Calculated properties

formula & symmetry & case & measured & method & remark & result \\
\hline
chalcopyrite AlAgS$_2$ & - & under biaxial strain of +2.4% in the (001) plane & unstrained AlAgS2 (chalcopyrite, I-42d): band gap 3.13 eV & PBEsol+D3(BJ) & - & calculated minimum direct energy gap 2.047 eV \\
chalcopyrite MgSiP$_2$ & I$\bar{4}$2d & under 1.5 GPa pressure & MgSiP2 (chalcopyrite, I-42d) at ambient pressure: band gap 2.03 eV & HSE & - & calculated minimum direct energy gap 1.946 eV \\
CuYOSe & P4/nmm & under 5 GPa pressure & CuYOSe (tetragonal, P4/nmm) at ambient pressure: optical gap 2.58 eV (powder, direct, diffuse reflection) & Hartree-Fock & - & calculated minimum direct energy gap 9.071 eV \\
CuAuCs$_4$As$_2$ & C2/m & - & - & GW (G₀W₀@r2SCAN) & - & calculated minimum direct energy gap 1.801 eV \\
K2GeSnBi2 & P3m1 & - & - & HSE & doubtful: the gap is so narrow that the bands may be crossed or inverted & calculated minimum direct energy gap 0.329 eV \\
SiO$_2$ & Cc & under biaxial strain of +0.8% in the (010) plane & unstrained SiO2 (P42/mnm): optical gap 8.75 eV (single crystal, 290 K, optical absorption threshold) & mBEEF & - & calculated minimum direct energy gap 6.154 eV \\
ZnHgTe2 & P3m1 & -1.5% biaxial strain in the (11-20) plane & - & r²SCAN & - & calculated minimum direct energy gap 0.327 eV \\
hexagonal CdSe & - & under biaxial strain of -0.5% in the (11$\bar{2}$0) plane & unstrained CdSe (P63mc): band gap 1.7 eV (300 K) & DD-RSH-CAM & - & calculated minimum direct energy gap 1.718 eV \\
ZrBaF$_6$ & Cmme & under biaxial strain of +3% in the (001) plane & - & HSE & - & calculated minimum direct energy gap 8.638 eV; strain energy E$_s$ 9.915 meV per atom; mean biaxial stress (tension positive) 3.488 GPa \\
rutile GeO2 & P42/mnm & +2% uniaxial strain along [110] & unstrained GeO2 (rutile, P42/mnm): band gap 4.68 eV (10 K, optical absorption) & HSE & - & calculated minimum direct energy gap 3.654 eV \\
ordered Hg$_{0.6}$Zn$_{0.4}$Te & I$\bar{4}$m2 & uniaxially strained by +2.4% along [001] & - & HSE & - & calculated minimum direct energy gap 0.590 eV; strain energy E$_s$ 1.901 meV per atom; σ (uniaxial, tension positive) 0.796 GPa \\
zinc-blende Si$_{0.5}$Ge$_{0.5}$ & - & - & - & HSEsol & - & calculated minimum direct energy gap 2.526 eV \\
ordered In$_{0.5}$Al$_{0.5}$S & C2/c & at the lattice parameters of InAlSe$_2$ & - & r2SCANh & - & calculated minimum direct energy gap 1.554 eV \\
LuBaO$_6$I & P312 & under biaxial strain of +3% in the (0001) plane, other dimensions fixed & - & DD-r2SCANH+SOC & - & calculated minimum direct energy gap 5.684 eV \\
CaClI & C2/m & +3% uniaxial strain along [001] & - & LDA (VWN) & - & calculated minimum direct energy gap 3.933 eV \\
ordered W$_{0.5}$Mo$_{0.5}$Te$_2$ & R3m & - & - & HSE & - & calculated minimum direct energy gap 1.299 eV \\